First-principles data

HISS gives intermetallic Sc4TiCd5 (#123) (+1% (110) biaxial strain, out-of-plane dimension fixed) a magnetic moment per atom of 0.14 μ_B/atom.

DFT (r2SCAN) gives the lead tin oxide PbSnO3 (#148) (uniaxial strain ε = +3% along [1-100]) an energy difference ΔE with respect to the unstrained lattice of 5.651 meV/atom and an axial stress under uniaxial loading (tensile positive) of 3.486 GPa.

DFT (r2SCAN) predicts that the copper titanium fluoride Cu2TiF6 (#162) (remark: doubtful: the cell is unstable against strain in DFT) has a C11 of 110.6 GPa, a C12 of 89.39 GPa, a C13 of 93.60 GPa, a C33 of 130.2 GPa and a C44 of -16.64 GPa.

rev-vdW-DF2 predicts that Hf2SnS2Se4 (P3m1) (at 1 GPa) has a calculated band gap of 0.24 eV.

BEEF-vdW gives intermetallic Hf2WPt (#123) a Debye temperature (elastic) of 257.2 K.

MS1 gives the barium nickel oxide Ba2NiO4 (#227) a max. atomic spin moment ms of 1.578 μ_B.

DFT (PBEsol) gives the palladium platinum silicide PdPtSi2 (#99) (uniaxial strain ε = -1% along [100]) an average volume per atom of 14.1 Å³ per atom.

DFT (PBEsol) predicts that the ytterbium nickel arsenide YbNi2As2 (#139) (+2% (100) biaxial strain) (remark: doubtful: the average over energy may be far from the value at the Fermi level itself, and can even change the other way) has a DOS near EF (about ±0.2 eV) of 0.992 states/eV per atom.

hybrid DFT (HSE06) predicts that Ga3InBP5 (#160) (-2.25% (11-20) biaxial strain, out-of-plane dimension fixed) has a calculated band gap of 0.91 eV.

SevenNet-l3i5 (machine-learned potential) predicts that intermetallic Sn3CuPd2 (#167) has an average volume per atom of 20.3 Å³ per atom.

HSE06+D3 gives N (#63) (pressurized to 4.5 GPa) a calculated direct gap Eg,dir of 8.742 eV and a hole effective mass (harmonic mean over directions) of 3.071 m0. In experiments on N2 (Pa-3), the optical gap is 8.5 eV (film, 6 K, VUV absorption).

MACE-MPA-0 (machine-learned potential) gives the scandium zinc carbide Sc3ZnC (#63) an average volume per atom of 18.0 Å³ per atom.

DFT (PBEsol) gives the zirconium platinum arsenide Zr3Pt4As4 (#121) a Debye temperature (elastic) of 252.4 K.

rev-vdW-DF2 gives SnH3Br (Pmn21) a formation energy of -0.05 eV per atom.

GAM predicts that MnFe5PtNi (Amm2) has a DOS near EF (about ±0.2 eV) of 0.769 states/eV per atom, a degree of spin polarisation around EF of -59.30 % and a max. atomic spin moment ms of 3.703 μ_B.

r2SCAN+D3(BJ) predicts that C7H10N2O2 (P-1) (at 4 GPa) has an average volume per atom of 7.0 Å³ per atom. Experiment gives C7H10N2O2 (P-1) at ambient pressure a volume of 9.08 Å³/atom (diffraction).